Calculated properties

formula	space group	case	theory	result	measured
hexagonal Pt₂Si₃	P6₃/mmc	-	DFT (r2SCAN)	D_calc 9.91 g/cm³; energy above the lowest-energy combination of other phases 17 meV/atom; cohesive energy E_c 5.61 eV atom⁻¹; D(E_F) 0.24 per eV per atom	-
tetragonal CaPb₂O₃	I4/mmm	-	DFT (r2SCAN)	total magnetic moment per atom 0.00 Bohr magnetons per atom	-
monoclinic bismuth niobate	C2/c	-	r2SCAN+rVV10	volume per atom 13.0 Å³ per atom	BiNbO4 (P-1): volume 13.55 Å³/atom (diffraction)
hexagonal CaAuZn₂P₂	P6₃/mmc	wavelength: 633, thickness: 10	DFT-PBEsol	smallest eigenvalue of the plasma frequency tensor 2.13 eV; transparency bandwidth above the lowest plasmon energy 0.36 eV; reflectivity at 633 nm 39 %; LSPR quality factor −ε′/ε″ (λ = 633 nm) 0.00; perceptual lightness L* 72; redness (a*) -3	-
LiNO3·H2O	P1	-	vdW-DF3-opt2	volume per atom 10.0 Å³ per atom	-
rhombohedral sodium hydrogen selenide	R3m	-	hybrid DFT (HSE06)	theoretical smallest valence-to-conduction band separation at the same k-point 3.61 eV	-
HgZn	P4/mmm	-	DFT (r2SCAN)	volume per atom 19.4 Å³ per atom	-
hexagonal CaCeSi₄	P6/mmm	-	DFT (r2SCAN)	formation energy -0.47 eV atom⁻¹	-
ZrCu4Al	F-43m	-	DFT-PBE	D_calc 7.27 g/cm³; energy above the lowest-energy combination of other phases 79 meV/atom; cohesive energy E_c 4.14 eV atom⁻¹; D(E_F) 0.60 per eV per atom	-
Na2SbAsSe4	P1	-	a fit to the RPA's screening (on r2SCAN's bands)	screening parameter μ 1.13 Å⁻¹	-
triclinic VMoO₅(OH)	P1	-	r2SCAN, static, by perturbation theory	powder d_eff in the static limit 31.85 pm/V; static-limit second-order nonlinear coefficient d for identical polarisations at the optimum orientation 47.16 pm/V	-
rock-salt TiC	Fm-3m	-	DFT (r2SCAN)	D_calc 4.91 g/cm³; energy above the lowest-energy combination of other phases -48 meV/atom; cohesive energy E_c 7.13 eV atom⁻¹; D(E_F) 0.12 per eV per atom	density 4.9 g/cm³ (whisker), cohesive energy 7.15 eV per atom (NaCl type)
A15 Zr₃Sn	Pm-3n	-	a learned potential, quasi-harmonic to first order, on a structure that the potential relaxed and DFT didn't	orientationally averaged coefficient of linear thermal expansion α at 300 K from a machine-learned interatomic potential 9.9 ×10⁻⁶ K⁻¹; linear thermal expansivity α averaged over 300–1000 K with a machine-learned force field 10.1 ×10⁻⁶ K⁻¹; Grüneisen parameter γ at 300 K (MLIP) 1.78; thermal pressure coefficient αK_T at 300 K (MLIP) 3.25 MPa/K; axial thermal expansivity along a at T = 300 K using a machine-learned force field 9.9 ×10⁻⁶ K⁻¹; MLIP-predicted axial thermal expansion coefficient α_b at 300 K 9.9 ×10⁻⁶ K⁻¹	-
ThTcAl	Imm2	-	r2SCAN+rVV10	D_calc 9.99 g/cm³; cohesive energy E_c 5.96 eV atom⁻¹; D(E_F) 0.789 per eV per atom	-
tetragonal Na₂Sr₂Pd	I4/mmm	-	r2SCAN, for the best-conducting or the mean polarisation	E_pl of the lowest plasmon mode (best-conducting or average polarization) 4.53 eV	-
hexagonal NaGaOSe	P-62m	-	DFT (r2SCAN)	total magnetic moment per atom 0.00 Bohr magnetons per atom	-
orthorhombic K₂SnO₂	Pbcn	-	r2SCAN+rVV10	volume per atom 21.4 Å³ per atom	-
SbBr3	R3	-	hybrid DFT (HSE06)	theoretical band gap E_g 3.24 eV	-
Nb2BCl2	P-3m1	-	r2SCAN+rVV10	total magnetic moment per atom 0.00 Bohr magnetons per atom	-
Na2SnO3	C2/m	-	hybrid DFT (HSE06)	theoretical band gap E_g 4.46 eV	Na2SnO3 (C2/c): band gap 4.2 eV (powder, diffuse reflectance at room temperature)
hexagonal lead sulfide	P6₃/mmc	start: HSE06	GW (G0W0 from HSE06)	theoretical band gap E_g 0.56 eV	PbS (Fm-3m): band gap 0.41 eV (direct)
hexagonal Zr₅Ir₃N	P6₃/mcm	-	a learned potential, quasi-harmonic to first order, on a structure that the potential relaxed and DFT didn't	thermal expansion coefficient along the c axis at 300 K from a machine-learned potential 12.2 ×10⁻⁶ K⁻¹	-
monoclinic niobium oxide diiodide	C2	-	r2SCAN, of the electrons alone, at long wavelengths	birefringence Δn 0.627; real part of the refractive index 2.618	-
Li2AuGa2	R-3m	-	r2SCAN with the coupling to phonons	r2SCAN Sommerfeld coefficient 2.91 mJ/(mol K²)	-